DFT results

As measured, Bi1.5In0.5Se3 (alloy, R-3m) has a band gap of 0.6 eV (film, optical). Calculations on Bi3InSe6 (P21/m) with r²SCAN+rVV10 yield a computed bandgap of 0.91 eV.